DFT results

We ran PET-OMat-S (machine-learned potential) on trigonal Sn3Ge2Pb [No. 156] (remark: without LO-TO splitting) and found that its highest zone-center phonon is 195 cm⁻¹.
We ran PET-OMAD-S (machine-learned potential) on tetragonal InHgScC2 [No. 115] (remark: without LO-TO splitting) and found that its highest zone-center phonon is 430 cm⁻¹.
We ran MEAM (force field) on rhombohedral SiC [No. 166] (remark: without LO-TO splitting) and found that its highest zone-center phonon is 1522 cm⁻¹. When SiC (3-layer polytype, F-43m) is measured, the highest zone-centre phonon is 795 cm⁻¹ (Raman).
When trigonal AlGaInP3 [No. 156] is calculated with PET-OMat-S (machine-learned potential) (remark: without LO-TO splitting), the highest zone-center phonon is 423 cm⁻¹.
When PrTiO2S [P4/mmm] is calculated with MACE-MPA-0 (machine-learned potential) (remark: not the ground state; without LO-TO splitting), the highest zone-center phonon is 374 cm⁻¹.
We ran DFT-PBEsol on cubic Rh3YC [No. 221] (remark: without LO-TO splitting) and found that its highest zone-center phonon is 382 cm⁻¹.
We ran MEAM (force field) on hexagonal AlTi [No. 187] (+3% biaxial strain in the (0001) plane) (remark: without LO-TO splitting) and found that its highest zone-center phonon is 457 cm⁻¹.
We ran DFT-PBEsol on cubic Au2S [No. 224] (at 1.5 GPa) (remark: without LO-TO splitting) and found that its highest zone-center phonon is 419 cm⁻¹.
We ran SevenNet-l3i5 (machine-learned potential) on Na3Cu2F5 [I4/mmm] (remark: doubtful: it relaxed to a cell whose proportions differ from the given one's by over 8%; without LO-TO splitting) and found that its highest zone-center phonon is 324 cm⁻¹.
We ran PET-MAD-S 1.6 (machine-learned potential) on trigonal Pb4Nb2C3Ge3 [No. 156] (remark: doubtful: it relaxed to a cell whose proportions differ from the given one's by over 8%; without LO-TO splitting) and found that its highest zone-center phonon is 699 cm⁻¹.
We ran DFT-PBEsol on hexagonal TaP [No. 187] (remark: without LO-TO splitting) and found that its highest zone-center phonon is 367 cm⁻¹. In the lab, TaP (I41md) shows a highest zone-centre phonon of 411 cm⁻¹ (single crystal, Raman at room temperature).
When inverse perovskite InTi3N (+2.25% uniaxial strain along [110], other dimensions held) is calculated with DFT-PBEsol (remark: without LO-TO splitting), the highest zone-center phonon is 583 cm⁻¹.
When tetragonal HfTiCN [No. 123] is calculated with PET-OMat-S (machine-learned potential) (remark: without LO-TO splitting), the highest zone-center phonon is 610 cm⁻¹.
When trigonal Ga4TeSeS2 [No. 156] is calculated with SevenNet-0+D3(BJ) (machine-learned potential) (remark: without LO-TO splitting), the highest zone-center phonon is 295 cm⁻¹.
When cubic ZnO [No. 216] (+0.8% uniaxial strain along [111]) is calculated with PET-MAD-S 1.6+D3(BJ) (machine-learned potential) (remark: without LO-TO splitting), the highest zone-center phonon is 397 cm⁻¹. When ZnO (P63mc) is measured, the highest zone-centre phonon is 552 cm⁻¹ (the silent B1 mode, at 10 K, by inelastic neutron scattering, on a single crystal).
We ran PET-OMAD-S (machine-learned potential) on tetragonal PbTaGe2 [No. 115] (remark: without LO-TO splitting) and found that its highest zone-center phonon is 264 cm⁻¹.
We ran DFT-PBE on bct C [No. 139] (remark: without LO-TO splitting) and found that its highest zone-center phonon is 1308 cm⁻¹. In the lab, C (diamond, Fd-3m) shows a highest zone-centre phonon of 1332 cm⁻¹ (single crystal, T2g, Raman).
We ran DFT-PBEsol on tetragonal TiAg2Cs2S4 [No. 132] (remark: without LO-TO splitting) and found that its highest zone-center phonon is 425 cm⁻¹.
When TaMoN2 [P3m1] is calculated with SevenNet-l3i5 (machine-learned potential) (remark: without LO-TO splitting), the highest zone-center phonon is 681 cm⁻¹.
We ran DFT-PBE on rock-salt TaC [No. 225] (remark: without LO-TO splitting) and found that its highest zone-center phonon is 538 cm⁻¹.
We ran DFT (LDA) on hexagonal BAs [No. 194] (+3% uniaxial strain along [11-20]) (remark: without LO-TO splitting) and found that its highest zone-center phonon is 820 cm⁻¹. When unstrained BAs (zinc blende, F-43m) is measured, the highest zone-centre phonon is 698 cm⁻¹ (single crystal, 294 K, Raman spectroscopy).
When monoclinic Nb3TaAs2P2 [No. 8] (-1.6% uniaxial strain along [010]) is calculated with PET-OMat-S (machine-learned potential) (remark: without LO-TO splitting), the highest zone-center phonon is 391 cm⁻¹.
We ran DFT-r2SCAN on CuPt-ordered InGaP2 [R3m] (remark: without LO-TO splitting) and found that its highest zone-center phonon is 358 cm⁻¹. Experiment gives InGaP2 (alloy, F-43m) a highest zone-centre phonon of 372 cm⁻¹ (infrared transmission).
We ran DFT-PBEsol on rhombohedral Sb [No. 166] (-2% biaxial strain in the (0001) plane) (remark: without LO-TO splitting) and found that its highest zone-center phonon is 134 cm⁻¹. Measurements on unstrained Sb (rhombohedral beta-antimony, R-3m) find a highest zone-centre phonon of 150.1 cm⁻¹ (Raman microscopy).